Calculations on pyrochlore lutetium dititanate with HSE06 hybrid DFT yield a theoretical minimum direct band gap of 4.36 eV.

Calculations on orthorhombic La3SbSe2 (space group Immm, orthorhombic) with DFT (PBEsol) yield a modulus of rigidity (G) of 35 GPa and a Young modulus of 90 GPa.

Calculations on CuPt-ordered Ga2AsP (space group R3m) with r2SCAN meta-GGA yield a K0 of 80 GPa.

Calculations on cubic Sc3AlO (space group Pm-3m, cubic) with PBEsol with the coupling to phonons yield a Sommerfeld coefficient of 9.89 mJ/(mol K²).

Calculations on CsNa2P (space group Pmmn) with HSE06 hybrid DFT yield a theoretical band gap of 1.00 eV.

With r²SCAN, static, by perturbation theory, we obtain for NaLiGeF6 (space group P312) a maximum static SHG coefficient for parallel polarizations of 0.07 pm/V and a powder-averaged static SHG coefficient of 0.0458 pm/V.

With r2SCAN meta-GGA, we obtain for trigonal Hf6CN2 (space group P-31m, trigonal) a volume per atom of 15.8 Å³ per atom.

With r2SCAN meta-GGA, we obtain for tetragonal Fe5GaAl4 (space group P4/mmm, tetragonal) a net magnetic moment μ of 0.00 Bohr magnetons per atom.

Calculations on Ba4ZnO (space group Cmcm) with r2SCAN meta-GGA yield a volume per atom of 45.1 Å³ per atom.

Calculations on monoclinic CsAgZrTe3 (space group P2_1/m, monoclinic) with HSE06 hybrid DFT yield a theoretical band gap of 0.68 eV.

Calculations on ZrTiC (space group Imma) with DFT (PBEsol) yield a mass density of 5.59 g/cm3, a ΔE vs. competing phases of 30 meV/atom and a density of states at the Fermi level of 0.35 per eV per atom.

With Boltzmann equation in r²SCAN, we obtain for trigonal YIr2O6 (space group P-31m, trigonal) (remark: without scattering by spins) a ratio of κL in the most conductive direction to that in the least conductive at room temperature (Boltzmann transport, r²SCAN) of 1.59, a worst-direction phonon thermal conductivity kph at room temperature (Boltzmann transport, r2SCAN) of 7.09 W m-1 K-1 and a mean κ_lat at room temperature obtained by solving the phonon Boltzmann equation with r2SCAN force constants of 9.89 W m-1 K-1.

With r2SCAN meta-GGA, we obtain for hexagonal Nd5Co21B4 (space group P6/mmm, hexagonal) (remark: 4f moments left out; the magnetic order is undecided) a net magnetic moment μ of 0.85 Bohr magnetons per atom. As measured, it has a saturation moment per atom of 1.037 μB (saturation magnetization).

Calculations on zircon thorium orthogermanate with r2SCAN meta-GGA yield a max. principal κL (300 K, BTE, r2SCAN) of 12.26 W m-1 K-1 and a r2SCAN gain in phonon thermal conductivity at room temperature with all elements monoisotopic of 0.33 %.

Calculations on a (21-30)-oriented surface of wurtzite beryllia with r²SCAN+rVV10 yield a surface formation energy of 1.85 J m-2.

With r2SCAN meta-GGA, we obtain for Cu2Al2SeS3 (space group C2) a modulus of rigidity (G) of 36 GPa and a Young modulus of 95 GPa.

With r2SCAN meta-GGA, we obtain for orthorhombic Y5In2O2 (space group Imma, orthorhombic) a heat of formation of -1.68 eV atom⁻¹.

With r²SCAN, from the Fermi surface, we obtain for half-Heusler MgPdSb an average plasma frequency of 6.33 eV.

Calculations on tetragonal Fe4Al3Si (space group I4/mmm, tetragonal) with r2SCAN meta-GGA yield a mean imaginary relative permittivity ε″ due to interband transitions in the 800–2500 nm range of 18.2, a ⟨σ_abs⟩/V over the 700–1350 nm band for a small sphere in H₂O of 6.9 μm² per μm³ and a ⟨σ_abs⟩/V over the 400–700 nm band for a small sphere in H₂O of 18.3 μm² per μm³.

Calculations on monoclinic Sc4ZrN4 (space group C2/m, monoclinic) with r2SCAN meta-GGA yield a mass density of 4.65 g/cm3, a ΔE vs. competing phases of 18 meV/atom, a cohesive energy per atom of 6.48 eV atom⁻¹ and a density of states at the Fermi level of 0.24 per eV per atom.

With r2SCAN meta-GGA, we obtain for orthorhombic Cs2Te3 (space group Cmc2_1, orthorhombic) a modulus of rigidity (G) of 6 GPa and a Young modulus of 16 GPa.

Calculations on rhombohedral NaCu4As2 (space group R-3m, rhombohedral) with r²SCAN+rVV10 yield a heat of formation of -0.18 eV atom⁻¹.

With the Bethe-Salpeter equation for an X-ray absorption spectrum (on r²SCAN's bands), we obtain for monoclinic Rb2PO3 (space group C2/m, monoclinic) (remark: at one of O's 2 sites) a X-ray absorption cross section at the first maximum of the oxygen K edge from the Bethe–Salpeter equation of 2.84 Mb.

Calculations on Mg3WO6 (space group P21/c) with r2SCAN meta-GGA yield a net magnetic moment μ of 0.00 Bohr magnetons per atom.

With r2SCAN meta-GGA, we obtain for cubic Ti3Co5 (space group Im-3m, cubic) a K0 of 164 GPa.

With r2SCAN meta-GGA, we obtain for the (11-2) surface of AsSe2 (space group C2) (remark: may be polar) a surface formation energy of 0.27 J m-2.

With r2SCAN meta-GGA, we obtain for PbTi2O6 (space group P-31m) a net magnetic moment μ of 0.00 Bohr magnetons per atom.

Calculations on triclinic TeSe3O (space group P1, triclinic) with r²SCAN+rVV10 yield a volume per atom of 25.6 Å³ per atom.

Calculations on ZnBeO2 (space group I-42d) with r2SCAN meta-GGA yield a mass density of 4.91 g/cm3, a ΔE vs. competing phases of 43 meV/atom and a cohesive energy per atom of 4.98 eV atom⁻¹.

Calculations on tetragonal Y5CSe4 (space group I4/m, tetragonal) with r2SCAN meta-GGA yield a minimum plasma frequency over polarization directions of 4.20 eV, a ratio of the second-largest to the largest principal plasma energy of 0.84, a solar-weighted absorptance of a planar surface of 55 %, a plasmonic quality factor −ε1/ε2 at 1550 nm of 2.61, an optical reflectance for 1550 nm light of 87 % and a reflectance contrast between polarisations at 1550 nm of 9 points.

With r2SCAN meta-GGA, we obtain for orthorhombic GdCu2 (space group Imma, orthorhombic) a net magnetic moment μ of 0.00 Bohr magnetons per atom.

With r2SCAN meta-GGA, we obtain for monoclinic Zr8O3N2 (space group C2/m, monoclinic) a volume per atom of 14.9 Å³ per atom.